Calculated properties

We ran optB88-vdW on Hf3ScCo2 (Fmm2, orthorhombic) and found that its density of states within about 0.4 eV of the Fermi energy is 1.074 states/eV per atom.
We ran GFN1-xTB (tight binding) on cubic spinel zinc gallate and found that its lowest zone-centre optic mode frequency (negative when imaginary) is 69.85 cm⁻¹.
When TaMn4Os (F-43m, cubic) is calculated with PET-OMat-S (machine-learned potential), the average volume per atom is 12.4 Å^3/atom.
When CsRb2Mg3H9 (R3m, rhombohedral) is calculated with DFT-HSE06, the calculated band-gap energy is 3.80 eV.
When MgCd2CoO4 (R3m, rhombohedral) is calculated with DFT-r2SCAN (remark: not the ground state), the E_form is -1.51 eV atom⁻¹.
We ran DFT (LDA) on chromium monocarbide (Fm-3m, cubic) (-1.6% equibiaxial strain in (110)) and found that its average volume per atom is 7.9 Å^3/atom.
When Co3RhFe2Ga2 (Fmmm, orthorhombic) is calculated with DFT-HSE06, the average volume per atom is 12.6 Å^3/atom.
When Ir5RhSi4 (C2/m) (+3.6% biaxial strain in the (001) plane) is calculated with optB88-vdW, the density of states within about 0.2 eV of the Fermi energy is 0.242 states/eV per atom.
We ran DFT (LDA) on PdB (Cmcm, orthorhombic) (at the lattice parameters of NiB) and found that its density of states within about 0.2 eV of the Fermi energy is 0.203 states/eV per atom and its average band velocity magnitude at EF is 7.262 10⁵ m/s.
We ran DFT-r2SCAN on Li2SiSeS2 (Cc, monoclinic) and found that its average volume per atom is 20.7 Å^3/atom.
We ran PET-OMat-S (machine-learned potential) on Mg2SiGeAs4 (I-4, tetragonal) and found that its average volume per atom is 24.9 Å^3/atom.
We ran HSE06+D3 on orthorhombic SiS2 (Ibam) and found that its average volume per atom is 26.1 Å^3/atom. Experiment gives it a volume of 24.65 Å³/atom (diffraction).